First-principles data

We ran SevenNet-l3i5 (machine-learned potential) on trigonal PbGe3 (P3m1) and found that its single-crystal elastic constant C44 is 10.60 GPa. Experiment gives VC (Fm-3m) a Poisson's ratio of 0.22 (cubic). When rock salt VC is calculated with vdW-DF-cx, the single-crystal elastic constant C44 is 193.5 GPa, the νH is 0.218, the speed of sound (longitudinal, polycrystalline) is 10.26 km/s, the isotropic aggregate VS is 6.160 km/s and the θD from the mean sound velocity is 981.0 K. When tetragonal Sc3InYN5 (I4mm) is calculated with PET-OMAD-S (machine-learned potential), the single-crystal elastic constant C44 is 128.7 GPa. When GaN (P63mc) is measured, the C44 is 105 GPa (single crystal, 300 K), the Poisson's ratio is 0.18 (single crystal, 298 K), the Vickers hardness is 15.1 GPa, the longitudinal speed of sound is 7.8 km/s (from the single-crystal elastic constants), the transverse speed of sound is 4.44 km/s (from the single-crystal elastic constants) and the Debye temperature is 600 K (298 K). When wurtzite GaN (P63mc) is calculated with GFN1-xTB (tight binding), the single-crystal elastic constant C44 is 42.49 GPa, the νH is 0.271, the Vickers hardness predicted by an empirical model is 7.992 GPa, the speed of sound (longitudinal, polycrystalline) is 5.600 km/s, the isotropic aggregate VS is 3.141 km/s and the θD from the mean sound velocity is 443.1 K.